Computed values

Compound; Symmetry; Case; Functional; Remark; Cell volume per atom [Å^3/atom]; experiment
Mn2 O6 Ti1 Zr1; No. 146; biaxial ε∥ = +2.4%, (0001) plane; PBEsol; not the ground state; 11.5; -
ordered W0.4Mo0.6; No. 12; uniaxially strained by -1.5% along [100]; SevenNet-0 (machine-learned potential); -; 16.1; -
hafnium germanate; No. 115; -; PBE; -; 10.8; HfGeO4 (I41/a): volume = 10.34 Å³/atom (diffraction)
Al1 C1 Mn3; No. 221; -; WC; -; 10.7; -
Ti3AlN; Pm-3m; +0.75% biaxial strain in the (001) plane; r²SCAN; -; 14.0; -
Ba1 O6 Pb1 Ti2; No. 25; -; PBE+U; -; 13.1; -
Fe7 Ge6 Tm4; No. 229; -; PBE; -; 15.9; -
rock-salt chromium mononitride; No. 225; -; PBEsol; not the ground state; 8.3; volume = 8.92 Å³/atom (diffraction)